Computed values

We ran PET-OMAD-S (machine-learned potential) on Ta2TiVC4 in P2/m (remark: without LO-TO splitting) and found that its highest-frequency Γ mode without LO–TO splitting is 728 cm^-1. We ran PBE on TiWSi₄ in Cmme and found that its N(E) within ~0.4 eV of EF is 0.341 states/eV per atom. When ordered Mg₀.₄Zn₀.₆Se in R3m is calculated with PBE, the E_form is -0.9 eV atom⁻¹. We ran PBE on TaHfWC3 in I4mm and found that its E_form is -0.5 eV atom⁻¹. When BaAgF₃ in Pm-3m is calculated with PBE, the volume per atom is 19 Å³ per atom. When Ru3Co2Ga5 in R-3m (+1.5% biaxial strain in the (0001) plane) is calculated with r2SCAN (remark: doubtful), the N(E) within ~0.2 eV of EF is 0.527 states/eV per atom. When PdNiGe₂ in Pmn2₁ (-4.5% isotropic strain within the (001) plane) is calculated with LDA, the N(E) within ~0.2 eV of EF is 0.405 states/eV per atom, the E_strained − E_unstrained is 41.86 meV atom⁻¹ and the half-trace of the in-plane stress tensor (compression negative) is -9.993 GPa. We ran PBE on ZrGeO₄ in Cmmm (remark: doubtful) and found that its static εr is 27. We ran HSEsol on Al₂MnO₄ spinel in Fd-3m and found that its magnetic moment per atom is 0.0 μ_B/atom. We ran r2SCAN on cubic perovskite SnPbO₃ in Pm-3m and found that its volume per atom is 14 Å³ per atom. Experiment gives SnPbO3 (Fd-3m) a volume of 15.39 Å³/atom (diffraction). When Cu₁₆Gd₆Ge₇ in Fm-3m is calculated with PBE+U, the unit-cell parameter a is 12.39 angstrom. We ran PBEsol on RuNbO4 in Cmmm and found that its ρ_calc is 6.471 g/cm^3, its mean NN distance is 1.997 angstrom, its unit-cell parameter a is 6.495 angstrom, its lattice constant b is 6.594 angstrom, its c-axis lattice parameter is 3.091 angstrom and its avg. NN distance at the Ru site (6 neighbors) is 1.997 angstrom. We ran PBE+D3(BJ) on WTaSe₄ in P-6m2 and found that its unit-cell parameter a is 3.353 angstrom, its c-axis lattice parameter is 12.69 angstrom, its ρ_calc is 9.145 g/cm^3 and its mean NN distance is 2.565 angstrom. Experimentally, W0.50Ta0.50Se2 (alloy, CdCl2 type, R-3m) has a density of 8.999 g/cm³ (powder, X-ray density). We ran Vashishta (force field) on coesite (SiO₂) ((001) biaxial strain, ε∥ = -4.5%, ε⊥ = 0) and found that its lowest optical phonon frequency at Γ (imaginary shown as negative) is 72.12 cm^-1. When merenskyite (PdTe₂) is calculated with rev-vdW-DF2, the N(E) within ~0.2 eV of EF is 0.480 states/eV per atom, the Fermi velocity averaged over the Fermi surface is 6.875 10⁵ m/s, the direction-averaged ωp is 5.552 eV, the unscreened plasma energy in the basal plane is 5.742 eV, the ħω_p,c is 5.151 eV and the direction-averaged ρλ is 13.15 10⁻¹⁶ Ω m². In the lab, PdTe2 (P-3m1) shows a plasma energy of 4.5 eV (roughly, in the basal plane, at a low temperature, from the optical conductivity's spectral weight, on a single crystal). We ran PBE on zinc-blende TaC and found that its N(E) within ~0.2 eV of EF is 0.354 states/eV per atom and its Fermi velocity averaged over the Fermi surface is 7.014 10⁵ m/s.